r2SCAN+rVV10 predicts that Bi2Sr3O (Cmcm) has a V/N of 30.5 A^3/atom.
OFR2 predicts that Pb2Pd21P6 (Fm-3m) has a magnetic moment per atom of 0.00 μ_B/atom.
r2SCAN+rVV10, averaged at 300 K predicts that 2H-AlCuO2 (P63/mmc) has a direction-averaged hole mass of 3.37 mₑ. Experiment gives AlCuO2 (delafossite 3R, R-3m) a hole mass of 0.6 m_e (single crystal, in the basal plane, 300 K, ARPES).
the study of adsorption in HSE06+D4 (starting from r2SCAN+rVV10's structures) predicts that the Cd2TeSe (112) surface (P-4m2) has an O* adsorption energy ΔE_ads (hybrid DFT, HSE06+D4) of 2.32 eV, a S* adsorption energy ΔE_ads (hybrid DFT, HSE06+D4) of 0.65 eV and a HSE06-D4 adsorption energy of O relative to that of S of 1.674 eV.
r2SCAN meta-GGA gives Al7Mg2 (C2/m) (elements: metals) an E_form of the lowest-energy stoichiometric antisite pair of 0.04 eV.
r2SCAN+rVV10 gives BiCdSb (P1) a formation energy of 0.06 eV/atom.
r2SCAN+rVV10 gives MnYSi (P4/nmm) a bulk modulus B0 of 88 GPa.
HSE06 hybrid DFT gives Be2Ge2As3P (C2) a formation energy of -0.27 eV/atom.